1. betaII-Li₂FeSiO₄: PBE+U V/N 11 Å^3/atom; vs experimental value: volume = 10.44 Å³/atom (diffraction)
2. InI, atomically thin sheet, biaxial in-plane strain ε = +0.8%: PBEsol mean nearest-neighbour distance 3.157 angstrom, z_max − z_min of the atomic positions 3.428 angstrom, shortest In–neighbor distance in the first coordination shell 3.157 angstrom, longest In bond length in the first coordination shell 3.408 angstrom
3. VCrCl₆, atomically thin sheet, +1% in-plane uniaxial strain perpendicular to the shortest lattice vector, other dimensions fixed: PBEsol (remark: doubtful: a control may not isolate what it is meant to, or may not be quite as described) electron affinity 5.7 eV
4. ordered Ba₀.₅Ca₀.₅VO₃ (P6̄m2): PBEsol magnetic moment 0.1 Bohr magnetons per atom
5. BP (Fmm2): GFN1-xTB (tight binding) V/N 16 Å^3/atom; vs experimental value: BP (F-43m): volume = 11.68 Å³/atom (diffraction)
6. wurtzite GaN: PBE C33 354.1 GPa, C44 89.30 GPa, VRH Poisson's ratio 0.246, empirical-model Hv 15.77 GPa, aggregate compressional wave velocity VP 7.243 km/s, aggregate shear-wave velocity VS 4.204 km/s; vs experimental value: C33 = 398 GPa (wurtzite, single crystal, bulk), C44 = 105 GPa (wurtzite), Poisson's ratio = 0.23 (wurtzite), microindentation hardness = 10.2 GPa (wurtzite), longitudinal speed of sound = 7.799 km/s (single crystal, average of measured single-crystal elastic constants), transverse speed of sound = 4.44 km/s (from the single-crystal elastic constants)
7. Ga₂NP (Cm), uniaxial strain ε = +0.5% along [001]: PBEsol ΔE vs. the undeformed cell 0.149 meV/atom, uniaxial stress (tension positive) 0.871 GPa
8. GaAlO₃ (R3c): HSE06@PBE calculated bandgap energy 5.3 eV; vs experimental value: GaAlO3 (alloy, R-3c): band gap = 6.45 eV (film, XPS energy-loss onset)
9. CeAuSn (P63mc): PBEsol spin polarization around the Fermi energy 92.77 %, maximum site-projected spin moment 0.859 Bohr magnetons
10. AuBiF4 (Cmmm): LDA calculated bandgap energy 0.5 eV
11. ordered Ga₀.₅Al₀.₅N (P3m1), +2% (0001) biaxial strain, out-of-plane dimension fixed: HSE06@PBE calculated direct band gap 3.628 eV
12. gamma-Ta₅Si₃: PBE (remark: doubtful: it includes the strain energy of another functional's geometry) E_f -0.5 eV per atom; vs experimental value: Ta5Si3 (I4/mcm): formation enthalpy = -335 kJ/mol (298 K)
13. TaVNb₂S₈, atomically thin sheet, biaxial in-plane strain ε = +2.4%: PBEsol magnetic moment 0.1 Bohr magnetons per atom
14. ordered Mo₀.₇₅W₀.₂₅Te₂ (Imm2), (010)-plane biaxial strain: +1%: r²SCAN+rVV10 longest Te bond length in the first coordination shell 2.734 angstrom, lattice strain perpendicular to the (010) planes -0.499 %
15. La2PtAlSn2 (Imm2): PBE longest Sn bond length in the first coordination shell 2.661 angstrom
16. ordered Ta₀.₂₅Nb₀.₇₅Co₂ (R3m), (0001)-plane biaxial strain: +3%: r2SCAN D(E) averaged from about 0.4 eV below to about 0.4 eV above EF 1.462 states/eV per atom
17. RuNiAgAl (F-43m): SevenNet-0 (machine-learned potential) E_f 0.0 eV per atom
18. KSbO₂ (R3̄m): PBEsol (remark: doubtful: it includes the strain energy of another functional's geometry) E_f -1.4 eV per atom
19. cubic perovskite CaSnO3 (Pm-3m): PBEsol (remark: doubtful) directional harmonic mean hole mass ⟨1/mh*⟩⁻¹ 1.006 mₑ
20. ordered Ta₀.₅Nb₀.₅MnRu₂ (R3̄m): PBE V/N 15 Å^3/atom
21. TaSn₂S₆ (P3̄m1): rVV10 D(E) averaged from about 0.2 eV below to about 0.2 eV above EF 0.267 states/eV per atom
22. Ge₂N₂O (Cmc2₁): PBEsol calculated direct band gap 2.905 eV
23. Cu₂InScO₄ (P3̄m1): PBE (remark: doubtful) directional harmonic mean hole mass ⟨1/mh*⟩⁻¹ 2.898 mₑ, C12 66.82 GPa, C33 330.7 GPa
24. Sr₂TiLaO₆ (Fm3̄m): revPBE D(E) averaged from about 0.2 eV below to about 0.2 eV above EF 0.766 states/eV per atom
25. MnIr2NiAl4 (Cmmm), on the lattice of MnCo2NiAl4: PBEsol magnetic moment 0.1 Bohr magnetons per atom
26. Mg₂TiGeO₆ (R3), uniaxial strain ε = -1% along [0001]: MACE-MPA-0+D3(BJ) (machine-learned potential) ΔE vs. the undeformed cell 0.777 meV/atom, uniaxial stress (tension positive) -2.474 GPa
27. anatase TiO₂: GW (G0W0 from PBE) calculated bandgap energy 3.6 eV; vs experimental value: band gap = 3.29 eV (anatase)
28. L10 NiFe (P4/mmm): PBEsol D(E) averaged from about 0.2 eV below to about 0.2 eV above EF 0.626 states/eV per atom, average Fermi velocity 4.536 10⁵ m/s, spin polarization around the Fermi energy -27.58 %, maximum site-projected spin moment 2.530 Bohr magnetons; vs experimental value: Fe0.5Ni0.5 (alloy, Fm-3m): ordered moment = 2.54 μB (single crystal, for Fe, 300 K, disordered, neutron scattering)
29. GeSiO4 (P3), P3 order with 50% unlike pairs: rigid-ion Morse (force field) energy difference ΔE with respect to the P321 ordered configuration -4.774 meV/atom
30. Sn2SSe (Pmn21), -0.5% uniaxial strain along [001]: HSE06 calculated bandgap energy 1.1 eV
31. In₂CrO₆ (P3̄1m), uniaxial strain ε = +1.5% along [0001]: PBEsol V/N 11 Å^3/atom
32. RhPtCu6 (P-6m2): PET-OMat-S (machine-learned potential) (remark: without LO-TO splitting) ω_max(Γ) 240 cm⁻¹